Calculated properties

| compound | space group | case | theory | computed energy band gap [eV] | lab value |
|---|---|---|---|---|---|
| ZnHg3S2Te2 | Cm | - | r²SCAN | 0.00 | - |
| Li2NbBiO6 | R-3 | (11-20) surface, 10.4 Å film | HSE06@PBE | 2.39 | - |
| Ta2YLaO8 | P2 | - | PBE0@PBE | 6.57 | - |
| B1 ZnO | - | - | LDA | 0.69 | ZnO (P63mc): band gap 3.37 eV (powder, 10 K, photoluminescence) |
| WTiO5 | Pmn21 | - | revPBE | 1.16 | - |
| ordered W0.5Mo0.5Se2 | Pmmn | nanosheet, 1 layer | LDA | 1.51 | W0.5Mo0.5Se2 (monolayer, P63/mmc): optical gap 1.65 eV (monolayer, 12 K, photoluminescence) |
| HfZrSr2O6 | I4/m | - | GGA-PBE | 3.95 | - |
| In2GaSb3 | P3m1 | (11-20) surface, 4.5 Å film | AM05 | 1.18 | - |
| LT-PtTiGe | - | - | GGA-PBE | 0.91 | - |
| ordered GaSe0.5S0.5 | R3m | nanosheet, 4 layers | HSE06@PBE | 1.86 | - |
| zinc-blende GaN | - | - | HSE06@PBE | 3.02 | band gap 3.23 eV (β, 300 K, direct) |
| B2 CoGa (110) surface | Pm-3m | 4.1 Å film | WC | 0.00 | - |
| Al4Ti | - | (100) surface slab, about 11 Å thick ({210} on the underlying cubic axes), with Ga for the outermost Al | AM05 | 0.00 | - |
| ordered Hg0.5Zn0.5Te (11-20) surface | R3m | 6.7 Å film | HSE | 1.83 | - |
| Ti (11-20) surface | P6/mmm | 9.0 Å film | GGA-PBEsol | 0.00 | bulk Ti (hexagonal): band gap 0 eV (a metal, no gap) |
| ordered In0.5Al0.5N (010) surface | Cm | 8.3 Å film | BLYP+D3 | 1.14 | In0.5Al0.5N (alloy, wurtzite, P63mc): optical gap 2.56 eV (film, sputtered on sapphire, degenerate n-type 10^20-10^21 cm-3, Burstein-Moss shifted) |
| SrPbTi2O6 | Fm-3m | - | HSE03 | 2.99 | Pb0.5Sr0.5TiO3 (alloy): optical gap 3.55 eV (film) |
| θ-Al2O3 | C2/m | (110) surface, 8.6 Å film | r²SCAN | 3.84 | bulk Al2O3 (θ, C2/m): band gap 7.4 eV |
| Hf3ZrSe8 | P2/m | - | r2SCAN+rVV10 | 0.48 | - |
| wurtzite CdTe (10-10) surface | P63mc | 8.1 Å film | PBE0@PBE | 2.72 | CdTe (P63mc): band gap 1.47 eV (film, UV-Vis absorption) |
| ordered Sn0.5Ge0.5Se | P21/m | nanosheet, 1 layer | HSE06@PBE | 1.42 | - |
| ordered Cd0.5Hg0.5S (100) surface | Pmn21 | 6.2 Å film | HSE06@PBE | 2.53 | - |
| hexagonal GeO2 (0001) surface | - | 9.6 Å film | PBE0@PBE | 6.08 | bulk GeO2 (hexagonal, quartz type, P3121): band gap 6.6 eV |
| ordered Sn0.5Ge0.5S | Pmc21 | - | HSE06@PBE | 1.46 | - |